DFT results

## VZr2N3 (space group C2/m)
MACE-MPA-0 (machine-learned potential) results
V/N: 11.4 Å³/atom

## CdGdCsSe3 (space group Cmcm)
PBE+U results
V/N: 33.5 Å³/atom
experiment: volume 31.48 Å³/atom (153 K, diffraction)